Calculated properties

At the HSE06@PBE level, the lithium gold iodide LiAuI4 in No. 14 (+1.5% biaxial strain in the (001) plane) shows a calculated electronic band gap of 0.93 eV. According to DFT-PBE, the vanadium titanium carbide VTiC2 in No. 123 has a volume per atom of 9.6 Å³ per atom. At the DFT-PBE level, rock-salt EuS in Fm-3m shows a length of lattice vector a of 5.835 Å, a calculated density of 6.152 g/cm³, a mean NN distance of 2.918 Å, a smallest first-neighbour distance of europium of 2.918 Å and a longest center-to-vertex distance in the Eu coordination polyhedron of 2.918 Å. As measured, EuS (Fm-3m) has a = 5.968 Å and a density of 5.71 g/cm³ (pycnometry). According to LAK, the barium strontium tungsten oxide BaSrW2O8 in No. 82 has an enthalpy of formation of -2.96 eV atom⁻¹. According to DFT-PBEsol, rutile titanium dioxide (on the lattice of NbO2) has a calculated electronic band gap of 2.02 eV. Experiment gives unstrained TiO2 (rutile, P42/mnm) a band gap of 3.06 eV (298 K). According to DFT-r2SCAN, klockmannite copper(II) selenide has an electronic density of states near the Fermi level (within about 0.4 eV) of 0.301 states/eV per atom. At the SevenNet-l3i5+D3(BJ) (machine-learned potential) level, wurtzite aluminum arsenide (-1% biaxial strain in the (10-10) plane) (remark: without LO-TO splitting) shows a highest Γ-point phonon frequency of 369 cm-1. As measured, unstrained AlAs (zinc blende, F-43m) has a highest zone-centre phonon of 363 cm⁻¹ (Raman). At the PET-OMat-S+D3(BJ) (machine-learned potential) level, W2O3Se3 in No. 35 (at 1 GPa) (remark: doubtful: it relaxed to a cell whose proportions differ from the given one's by over 8%) shows a volume per atom of 25.3 Å³ per atom. According to PET-OMAD-S (machine-learned potential), the La-Hf-Pt compound LaHfPt2 in No. 38 (remark: without LO-TO splitting) has a highest Γ-point phonon frequency of 153 cm-1. According to MACE-MPA-0 (machine-learned potential), ordered Ge0.4Si0.6O2 in No. 5 (+1% biaxial strain in the (001) plane, other dimensions held) has an energy difference ΔE with respect to the unstrained lattice of 1.147 meV/atom and a mean in-plane stress σ∥ (positive = tensile) of 0.835 GPa. According to DFT-r2SCAN, the barium titanium tin oxide Ba3Ti2SnO9 in No. 35 has an enthalpy of formation of -3.14 eV atom⁻¹. At the DFT-PBEsol level, Ni3Cu4 in C2/m (+1.5% uniaxial strain along [010]) (remark: doubtful) shows an electronic density of states near the Fermi level (within about 0.2 eV) of 0.841 states/eV per atom and a spin polarization near the Fermi level of -12.77 %.